rVV10 gives Si2Sb2TeSe5 (P1) (at 2 GPa) a cell volume per atom of 26.7 A^3/atom. Experiment gives unstrained ZrN (Fm-3m) a volume of 11.99 Å³/atom (diffraction). GGA-PBEsol predicts that ZrN (P-62m, No. 189) (ε_biax = -1.2% in the (0001) plane) has a cell volume per atom of 12.7 A^3/atom. rVV10 predicts that MgAcGeBr (R-3m, No. 166) (at 1.5 GPa) has a cell volume per atom of 29.8 A^3/atom. HSE06 hybrid DFT gives SrLaO4 (Cm, No. 8) (ε_biax = +2.25% in the (100) plane) a cell volume per atom of 16.9 A^3/atom. rVV10 gives MnSnTaS6 (P3m1, No. 156) a cell volume per atom of 20.6 A^3/atom. r2SCAN meta-GGA predicts that Ga6AlAsSb6 (Imm2, No. 44) has a cell volume per atom of 27.9 A^3/atom. r2SCAN meta-GGA gives CoSi (Pnma) (-0.5% uniaxial strain along [010]) a cell volume per atom of 11.3 A^3/atom. When SiF4 (I-43m) at ambient pressure is measured, the volume is 15.83 Å³/atom (diffraction). r²SCAN+D3(BJ) predicts that SiF4 (I-43m, No. 217) (at 6 GPa) has a cell volume per atom of 11.7 A^3/atom. vdW-DF3-opt2 gives Sr2AuSb (P4/mmm, No. 123) a cell volume per atom of 29.7 A^3/atom. r2SCAN meta-GGA gives ZnIn2SnSb4 (I-42m, No. 121) a cell volume per atom of 33.4 A^3/atom. SCAN gives MgYZr2C (P4/mmm, No. 123) a cell volume per atom of 20.9 A^3/atom. optB88-vdW predicts that SrCaIr4Ge4 (Cmmm, No. 65) (ε_biax = +1.5% in the (001) plane) has a cell volume per atom of 19.5 A^3/atom. SCAN+rVV10 gives TlGaSSe (P6_3mc, No. 186) (ε_biax = +2.4% in the (0001) plane) a cell volume per atom of 26.4 A^3/atom. r²SCAN+D3(BJ) predicts that ordered AlSe0.5S0.5 (Pmn2_1, No. 31) has a cell volume per atom of 24.3 A^3/atom. PET-MAD-S 1.6 (machine-learned potential) predicts that Zn3CdAs4P4 (P1, No. 1) has a cell volume per atom of 21.0 A^3/atom. When B (R-3m) is measured, the volume is 7.32 Å³/atom (diffraction). HSE12s gives alpha-B (R-3m, No. 166) a cell volume per atom of 7.1 A^3/atom.